DFT results

According to HSE, ordered Cd0.4Zn0.6S0.6Se0.4 in R-3m (remark: doubtful) has a theoretical band gap of 0.34 eV.
At the HSE level, Ba2HfOS3 in Immm shows a theoretical band gap of 2.63 eV.
According to GGA-PBEsol, RuNi3Co2 in P3m1 has a theoretical band gap of 0.00 eV.
At the HSEsol level, ordered W0.75Mo0.25S2 in Imm2 shows a theoretical band gap of 1.43 eV. In experiments on W0.75Mo0.25S2 (alloy, P63/mmc), the band gap is 2.27 eV (1 layer, 300 K, scanning tunnelling spectroscopy).
According to r²SCAN, Ti4Nb5 in P-3m1 has a theoretical band gap of 0.00 eV.
At the rVV10 level, β-tetrathiafulvalene (C6H4S4) shows a theoretical band gap of 1.55 eV.
According to HSE, MnCo4In3 in R-3m (+1.5% biaxial strain in the (0001) plane, other dimensions held) has a theoretical band gap of 0.00 eV.
At the HSE level, Ruddlesden-Popper Sr2SnO4 in I4/mmm (-3% uniaxial strain along [110], other dimensions held) shows a theoretical band gap of 4.81 eV. Experimentally, unstrained Sr2SnO4 (Cmce) has an optical gap of 4.6 eV (roughly, at an unstated temperature, by optical absorption).